DFT results

With DFT (PBE), we obtain for rock salt CrN (remark: not the ground state) a total magnetic moment per atom of 1.22 μ_B/atom.
With DFT (PBE), we obtain for rock-salt YP [Fm-3m] a V/N of 22.8 Å³/atom. Experiment gives YP (Fm-3m) a volume of 22.57 Å³/atom (diffraction).
Calculations on LiBiSn2O6 [P4/mmm] with SevenNet-0+D3(BJ) (machine-learned potential) yield a polycrystalline shear modulus in the Voigt-Reuss-Hill approximation of 75.37 GPa, a VRH Young's modulus of 195.3 GPa, an elastic stiffness coefficient c$_{11}$ of 289.8 GPa, an elastic stiffness coefficient c$_{12}$ of 72.03 GPa, an elastic stiffness coefficient c$_{13}$ of 98.81 GPa and an elastic stiffness coefficient c$_{33}$ of 317.2 GPa.
Calculations on Ge3C5 [P-43m] with hybrid DFT (HSE06) yield a computed electronic band gap of 2.06 eV.
Calculations on Ge$_{4}$NbTi [F222, No. 22] with DFT (LDA) yield a computed electronic band gap of 0.00 eV.
Calculations on Au3Ag4In5 [Cm] (-1.5% biaxial strain in the (010) plane) with DFT (r2SCAN) yield a longest Au bond length in the first coordination shell of 3.044 Å and a lattice strain perpendicular to the (010) planes of 1.230 %.
Calculations on Ni3Zn3GaPb [Amm2] with DFT (r2SCAN) yield an electronic density of states near the Fermi level (within about 0.2 eV) of 0.468 states/eV per atom.
With PBE+D3(BJ), we obtain for O$_{3}$PbSn [Cmcm, No. 63] (on the lattice of PbGeO3) a bulk modulus B of 214 GPa.
With WC, we obtain for InGa2P3 [I-4m2] a computed electronic band gap of 1.08 eV.
Calculations on F$_{3}$HgSr [R3c, No. 161] with BLYP yield an electronic density of states near the Fermi level (within about 0.2 eV) of 0.386 states/eV per atom.
Calculations on Ni$_{2}$PdPt [Cm, No. 8] (spins alternating (100) planes) with LAK yield a total magnetic moment per atom of 0.03 μ_B/atom.
Calculations on CdCuO$_{2}$ [P4/mmm, No. 123] with DFT (PBEsol) yield a mass per unit volume of 7.562 g cm⁻³, an average nearest-neighbor distance of 2.053 Å, a lattice parameter a of 3.831 Å, a unit-cell parameter c of 3.112 Å and a mean Cd-site bond distance (CN = 8) of 2.468 Å.
Calculations on rutile O$_{2}$Ti [P4$_{2}$/mnm, No. 136] (-1.5% biaxial strain in the (001) plane) with DFT (r2SCAN) yield a directionally averaged hole effective mass (harmonic mean) of 1.973 m_e, a strain-induced change in total energy of 5.803 meV per atom and a mean in-plane normal stress in the tension-positive convention of -6.082 GPa. Experimentally, unstrained O2Ti (anatase, I41/amd) has a hole mass of 0.8 m_e.
With DFT (LDA), we obtain for O$_{2}$RbSc [P6$_{3}$/mmc, No. 194] a directionally averaged hole effective mass (harmonic mean) of 1.286 m_e.
With hybrid DFT (HSE06), we obtain for MoO$_{6}$S [Pmn2$_{1}$, No. 31] (remark: doubtful: the gap is so narrow that the bands may be crossed or inverted) a computed lowest direct bandgap of 0.563 eV.
Calculations on TiTaC2 [P4/mmm] (+2% uniaxial strain along [100]) with MACE-MPA-0 (machine-learned potential) yield a V/N of 10.8 Å³/atom.